Simulation summary

Within PBEsol+U, BaFeSeO6 (P312, no. 149) is found to have a calculated band gap of 1.47 eV. Within HSE06, Zr2Pt (Immm, no. 71) is found to have a calculated band gap of 0.00 eV. B2 CuZn was studied in rSCAN, where its calculated band gap equals 0.00 eV. Measurements on it find a band gap of 0 eV (metallic, no gap). Within HISS, Hf4AgN2S (P-6m2, no. 187) is found to have a calculated band gap of 0.00 eV. Sn6SiS2O6 (R3m, no. 160) was studied in r2SCAN+rVV10, where its calculated band gap equals 1.82 eV. Cu2CdHfSe2Te2 (Fmm2, no. 42) (ε_biax = +0.5% in the (001) plane) was studied in HISS, where its calculated band gap equals 1.92 eV. Within r2SCAN+D4, LiAlSe2 (I-42d, no. 122) is found to have a calculated band gap of 3.51 eV. Experimentally, LiAlSe2 (Pna21) has a band gap of 3.6 eV (powder, optical band gap). Within HSE06, V2Al (Cmcm, no. 63) is found to have a calculated band gap of 0.00 eV.